We ran r²SCAN on Au₃Co₂Ta₃ (P2/m) (remark: the magnetic order is undecided) and found that its net magnetic moment μ is 0.26 μB/atom.

When As₂₄NaSc₂₈Te₈ (P-3m1) is calculated with r2SCAN+rVV10, the area-weighted mean surface energy from the Wulff construction is 0.45 J/m2, the proportion of the equilibrium particle surface occupied by the dominant facet type is 61 %, the flatness of the equilibrium crystal shape is 3.81, the elongation of the crystal's equilibrium form is 1, the Wulff crystal sphericity is 0.66 and the formation energy E_f of 5 nm NPs is -1.392 eV per atom.

We ran r²SCAN on In₂N₂Zr₃ (P6₃/mmc) and found that its mass density is 7.45 g/cm^3, its E_coh is 5.64 eV per atom and its N(EF) is 0.685 per eV per atom.

When RuO3 (P42/m) is calculated with r²SCAN, the formation energy is -0.79 eV per atom.

We ran r²SCAN on Gd₃HMgO₅ (Cmc2₁) and found that its rigidity modulus is 51 GPa and its modulus of elasticity in tension is 135 GPa.

When CrO₆Y₂ (P4₂/nnm) is calculated with r²SCAN, the rigidity modulus is 25 GPa and the modulus of elasticity in tension is 70 GPa.

When CsGe₄Li₁₂Na₃O₁₆ (I4/m) is calculated with DD-r2SCANH with spin-orbit coupling, the calculated bandgap energy is 7.92 eV.

When C₃GaLi₃ (P-3m1) is calculated with r2SCAN+rVV10, the formation energy is -0.05 eV per atom.

When Hg₂STe (R3m) is calculated with r2SCAN+rVV10, the mass density is 7.74 g/cm^3, the formation energy with respect to competing phases is 66 meV/atom, the E_coh is 1.88 eV per atom and the N(EF) is 0.05 per eV per atom.

When the (211) surface of Ti4Re3Pd (P4/mmm) is calculated with r²SCAN, the surface energy is 3.00 J/m2.

When NbPtSn (F-43m) is calculated with r²SCAN, the formation energy is -0.42 eV per atom.

We ran r²SCAN on a Mn₄Si₅W₂(011) slab (Ibam) and found that its r2SCAN energy change on adsorption of NH₃ without dissociation is -1.46 eV.

When BeGeN₂ (Pmc2₁) (carriers: holes) is calculated with HSE06 with spin-orbit coupling where it matters, averaged at 300 K, over all directions, the average effective mass of holes with the HSE06 hybrid functional is 0.99 m_e.

Measurements on O2Ti (P42/mnm) find a volume of 10.38 Å³/atom (diffraction). When O₂Ti (P2₁/c) is calculated with r²SCAN, the atomic volume is 10.3 Å³/atom.

When Rb2VSe3 (C2/m) is calculated with r²SCAN, the formation energy is -1.26 eV per atom.

When IrLiO₆Te (P-31c) is calculated with r²SCAN, the net magnetic moment μ is 0.00 μB/atom.

When fcc Ca is calculated with r²SCAN, the net magnetic moment μ is 0.00 μB/atom.

When Ba₃Cl₂O₅Y₂ (I4/mmm) is calculated with HSE, the calculated minimum direct energy gap is 5.22 eV and the calculated band gap with SOC is 5.16 eV.

We ran HSE on Ga₂HgLi₂S₆Zn (C2) and found that its net magnetic moment μ is 0.00 μB/atom.

When Cu₃NaO₁₂Ti₄ (Im-3) is calculated with r²SCAN, the rigidity modulus is 111 GPa and the modulus of elasticity in tension is 285 GPa.

When Al₅GaMn₄ (C2/m) is calculated with r²SCAN, the atomic volume is 15.1 Å³/atom.

We ran r²SCAN on CaNNi (P4₂/mmc) and found that its formation energy is -0.76 eV per atom.

We ran r²SCAN on the (112) surface of HfZr2N4 (I-42d) (remark: may be polar) and found that its surface energy is 2.10 J/m2.

We ran r²SCAN on Rb2CaTeO4F2 (I4/mmm) and found that its mass density is 4.73 g/cm^3 and its E_coh is 4.17 eV per atom.

When CaGdO₈Sc₄ (Pmn2₁) is calculated with r²SCAN, the formation energy is -3.64 eV per atom.

We ran G₀W₀@r2SCAN (with r2SCAN's spin-orbit coupling added) on beta-Li₃O₄Ta and found that its calculated minimum direct band gap (G0W0+SOC) is 7.24 eV and its calculated direct QP gap minus fundamental QP gap (G_0W_0, SOC included) is 0.09 eV.

When VAg6Al2 (I4/mmm) is calculated with r²SCAN, the mass density is 8.49 g/cm^3, the formation energy with respect to competing phases is 35 meV/atom, the E_coh is 3.30 eV per atom and the N(EF) is 0.26 per eV per atom.

We ran a learned potential, harmonic, on a structure that the potential relaxed and DFT didn't on B₂F₈Mg (C2/m) and found that its wavenumber of the lowest-lying q = 0 optical phonon computed with an ML potential (negative for an unstable mode) is 28 1/cm, its highest Γ-point phonon frequency without LO-TO splitting (machine-learning potential) is 1265 1/cm, its lowest cell-doubling zone-boundary phonon frequency (MLIP, imaginary modes shown as negative) is 36 1/cm, its imaginary soft-mode frequency from an ML potential (most negative value, 0 if none) is 0 1/cm, its upper limit of the phonon spectrum predicted by an ML potential is 1345 1/cm and its first moment of the normalised phonon DOS from a machine-learned potential is 464 1/cm.

We ran r²SCAN on TiW₃ (Fm-3m) and found that its surface energy γ of the lowest-energy face in its most stable termination is 2.29 J/m2 and its work function Φ for the most stable facet and termination is 4.47 eV.

We ran r²SCAN on Be5TiN4 (P63/mmc) and found that its formation energy is -1.16 eV per atom.

When Al₂BeCuHf₂ (C2/m) is calculated with r²SCAN, the rigidity modulus is 88 GPa and the modulus of elasticity in tension is 217 GPa.

When GaLiMgN₄Sr₂Zn (P2₁) is calculated with HSEsol, the formation energy is -0.66 eV per atom.